DFT results

In2PSb (space group R3m), Te substituting for Sb, 1 in 7 by PET-MAD-S 1.6 (machine-learned potential) => substitution energy -0.47 eV
AlBN2 (11-20) surface (space group P3m1), 4.3 Å thin film by GGA-PBE => surface energy 1.44 J/m²
Rb2Pt3S4 (rubidium platinum sulfide) (space group Fmmm) by GGA-PBEsol => volume 24.7 Å³ per atom; vs observed: volume = 25.59 Å³/atom (diffraction)
TiSi (titanium silicide) (space group Cmmm), Nb(Ti), 1 in every 16 substituted by GGA-PBE => lattice constant a 3.629 Å, lattice constant b 4.253 Å, lattice constant c 3.809 Å, mean distance from the doped site to its 12 nearest neighbours 2.786 Å, change in volume per atom 0.556 %
GeSi4C (space group Imm2) by SevenNet-0 (machine-learned potential) (remark: doubtful: it relaxed to a cell whose proportions differ from the given one's by over 8%) => shear modulus (Hill average) 34.78 GPa, Young's modulus (Hill average) 93.51 GPa
Mg3Cd3Se5S (space group P31m) by MACE-MPA-0 (machine-learned potential) => formation energy -0.96 eV per atom
Zr-Ga compound Zr2Ga (space group I4/mcm) by LDA => theoretical band gap 0.00 eV; vs observed: band gap = 0 eV (C16, a metal, no gap)
TaNbC2 (tantalum niobium carbide) (space group P-6m2), (11-20) facet, 9.0 Å thin film by GGA-PBE => density of states within about 0.2 eV of the Fermi level 0.544 states/eV per atom
ZrTiO4 (space group Pmma), (100) surface, 3.9 Å film by GGA-PBEsol => ionization energy 7.12 eV
NbSiC2 (space group R3m), (11-20) surface, 8.0 Å film by optB88-vdW (remark: doubtful: it includes the strain energy of another functional's geometry) => surface energy 1.91 J/m²
InGaSbAs (space group P3m1), As(Ga)^×, 36 atoms/cell by WC => net spin moment of the cell 0.000 μB, largest spin moment on one atom 0.000 μB
2H-VS2, isolated sheet, 3 layers thick by PBE+D3(BJ) => work function 5.98 eV
InAlAsSb (11-20) surface (space group R3m), 8.6 Å thin film by GGA-PBEsol => ionization energy 4.94 eV
wurtzite GaN (11-20) surface (space group P63mc), 11.1 Å thin film by GGA-PBEsol => surface energy 1.87 J/m²
Li2GaPTe (110) surface (space group P4/mmm), 5.0 Å thin film by LDA (remark: doubtful) => density of states within about 0.2 eV of the Fermi level 0.544 states/eV per atom
ZrTi5N6 (space group C2/m), (100) surface, 12.8 Å film by vdW-DF-C09 => work function 3.03 eV